DFT results

| Crystal | Space group | Case | Functional | Remark | Result | measured |
|---|---|---|---|---|---|---|
| hexagonal CdCsBr3 | - | silver incorporated on the cadmium sublattice, 1 in 6 | DFT (PBEsol) | - | calculated largest energy gap near the Fermi level 2.194 eV; calculated highest occupied to lowest unoccupied eigenvalue gap 0.234 eV | undoped CdCsBr3 (P63/mmc): optical gap 4.1 eV (experimental value quoted from earlier work) |
| ZnCdMgO3 | Cm | neutral magnesium monovacancy, under +1% of biaxial strain in the (11-20) plane, 24-atom cell | DFT-LDA | - | calculated largest energy gap near the Fermi level 1.043 eV; calculated highest occupied to lowest unoccupied eigenvalue gap 0.000 eV | - |
| thorite (ThSiO4) | - | yttrium incorporated on the thorium sublattice, 1 in 8 | DFT (PBEsol) | - | calculated largest energy gap near the Fermi level 5.037 eV; calculated highest occupied to lowest unoccupied eigenvalue gap 0.000 eV | - |
| Sn4S7Se | R3m | arsenic incorporated on the sulfur sublattice (site 2 of 3), 14.3% As | DFT (r2SCAN) | doubtful: the moment doesn't fit the electron count, so bands are partly filled on this k-mesh | calculated largest energy gap near the Fermi level 0.371 eV; calculated highest occupied to lowest unoccupied eigenvalue gap 0.000 eV | - |
| Hf2TiS6 | C2/m | neutral Hf vacancy, 27-atom cell | hybrid DFT (HSE06) | doubtful: the moment doesn't fit the electron count, so bands are partly filled on this k-mesh | calculated largest energy gap near the Fermi level 0.318 eV; calculated highest occupied to lowest unoccupied eigenvalue gap 0.000 eV; net spin magnetic moment per cell 3.232 μ_B; maximum site-projected spin moment 0.433 μ_B | - |
| 1T-SnSe2 | P-3m1 | chlorine incorporated on the selenium sublattice, 1 in 18 | DFT-LDA | - | calculated largest energy gap near the Fermi level 0.568 eV; calculated highest occupied to lowest unoccupied eigenvalue gap 0.000 eV | undoped SnSe2 (1T layered hexagonal (trigonal), P-3m1): band gap 1.0 eV (optical absorption) |
| Ge3Si3N8 | Pm | neutral silicon monovacancy (site 3 of 3), 28-atom cell | DFT (PBE) | - | calculated largest energy gap near the Fermi level 2.190 eV; calculated highest occupied to lowest unoccupied eigenvalue gap 0.000 eV | - |
| SnHfGe2O8 | Cmm2 | neutral interstitial hydrogen atom, 24-atom cell | DFT (PBE) | - | calculated largest energy gap near the Fermi level 2.067 eV; calculated highest occupied to lowest unoccupied eigenvalue gap 0.000 eV | - |
| AlGaInN3 | Cm | - | DFT (r2SCAN) | - | calculated largest energy gap near the Fermi level 1.461 eV; calculated highest occupied to lowest unoccupied eigenvalue gap 1.461 eV | - |
| CdZn2Te3 | Cm | neutral Cd vacancy (site 1 of 2), 36-atom cell | RPBE | - | calculated largest energy gap near the Fermi level 1.151 eV; calculated highest occupied to lowest unoccupied eigenvalue gap 0.000 eV | - |
| stishovite (SiO2) | P42/mnm | neutral O vacancy, 24-atom cell | DFT-LDA | - | calculated largest energy gap near the Fermi level 3.373 eV; calculated highest occupied to lowest unoccupied eigenvalue gap 3.373 eV | undoped SiO2 (P42/mnm): optical gap 8.75 eV (single crystal, 290 K, optical absorption threshold) |
| TiGeO4 | P-421m | - | DFT (PBE) | - | calculated largest energy gap near the Fermi level 1.460 eV; calculated highest occupied to lowest unoccupied eigenvalue gap 1.460 eV | - |
| Ga2ZnO4 spinel | - | neutral gallium monovacancy, 28-atom cell | hybrid DFT (HSE06) | - | calculated largest energy gap near the Fermi level 2.121 eV; calculated highest occupied to lowest unoccupied eigenvalue gap 0.000 eV; net spin magnetic moment per cell 3 μ_B; maximum site-projected spin moment 0.420 μ_B | - |
| CaPdBr6 | R-3 | Ir substituting for Pd, 1 in 4 | hybrid DFT (HSE06) | doubtful | calculated largest energy gap near the Fermi level 0.900 eV | - |
| Hg2SSe | P-4m2 | neutral selenium monovacancy, 32-atom cell | DFT (PBEsol) | - | calculated largest energy gap near the Fermi level 0.366 eV; calculated highest occupied to lowest unoccupied eigenvalue gap 0.366 eV | - |
| ZnCdSiO4 | I212121 | neutral cadmium monovacancy, 28-atom cell | r²SCAN+rVV10 | - | calculated largest energy gap near the Fermi level 2.671 eV; calculated highest occupied to lowest unoccupied eigenvalue gap 0.000 eV | - |